Calculated properties

crystal  space group  measured  functional  remark  result
NbMoO₂  #166  -  DFT (r2SCAN)  -  calculated band gap 0.00 eV
ordered Ba₁.₅Sr₀.₅CuSe₂  #1  -  DFT (r2SCAN)  -  density 5.18 g/cm³; energy above competing phases 63 meV/atom; cohesive energy 4.43 eV/atom; states at Fermi level 0.06 per eV per atom
WO3  R3c  WO3 (P21/c): cohesive energy 2439.8 kJ/mol (enthalpy of atomisation at 298.15 K); WO3 (monoclinic, P21/c): density 7.2 g/cm³  r2SCAN+rVV10  -  density 7.47 g/cm³; energy above competing phases 11 meV/atom; cohesive energy 6.53 eV/atom
magnesium metasilicate post-perovskite  -  -  DD-r2SCANH  -  excess of the least direct gap over the band gap by DD-r2SCANH 0.00 eV
Cu₂RhO₂F  #62  -  DFT (r2SCAN)  -  density 6.31 g/cm³; energy above competing phases 54 meV/atom; cohesive energy 4.24 eV/atom
Li3WO4(OH)  P1  -  DFT (r2SCAN)  -  volume 9.4 Å³/atom
CaMn₂As₂  #164  Néel temperature 62 K (give or take 3, by heat capacity, on a single crystal)  HSE06 fit to orders, Monte Carlo  classical, and 352 K with the quantum factor  Néel temperature by the fit to orders in HSE06 251 K
Ni₂TaSi  #31  -  DFT (r2SCAN)  -  net moment 0.00 μB/atom